Computed values

At the HSE06 hybrid DFT level, strontium samarium aluminum oxide (SrSmAlO4) (I4mm) (remark: 4f levels left out) shows a computed lowest direct bandgap of 5.21 eV and a computed band gap including spin-orbit coupling of 4.93 eV.
In the lab, MoSe2 (2H, P63/mmc) shows a smallest direct gap of 1.6 eV. At the HSE06 hybrid DFT level, 3R-MoSe2 shows a computed lowest direct bandgap of 1.89 eV.
In experiments on SnGa5La3O14 (P321), the band gap is 4.6 eV (UV-vis absorption edge) and the band gap is 4.6 eV (langasite family). According to HSE06 hybrid DFT, langasite-type SnGa5La3O14 has a computed lowest direct bandgap of 5.30 eV, a computed band gap including spin-orbit coupling of 5.18 eV, a mass density of 6.00 g/cm3 and a formation energy with respect to competing phases of -8 meV/atom.
At the HSE06 hybrid DFT level, strontium silver scandium oxide (Sr2AgScO4) (P4/mmm) shows a computed lowest direct bandgap of 3.23 eV.
At the HSE06 hybrid DFT level, InAg2BSe4 (I-4) shows a computed lowest direct bandgap of 1.64 eV.
According to HSE06 hybrid DFT, Ho2Ge2O7 (Fd-3m) (remark: 4f levels left out) has a computed lowest direct bandgap of 5.38 eV and a computed band gap including spin-orbit coupling of 5.26 eV.
In the lab, MgGeO3 (Pbca) shows an optical gap of 5.68 eV (polycrystal, 295 K, diffuse reflectance). According to HSE06 hybrid DFT, ilmenite-type MgGeO3 has a computed lowest direct bandgap of 6.14 eV.
Experiment gives Sb2Se1.5Te1.5 (alloy) an optical gap of 0.09 eV (optical properties). According to HSE06+D3, Sb4Te3Se3 (Cm) has a computed lowest direct bandgap of 0.19 eV, a computed band gap including spin-orbit coupling of 0.19 eV, a mass density of 6.59 g/cm3 and a formation energy with respect to competing phases of 5 meV/atom.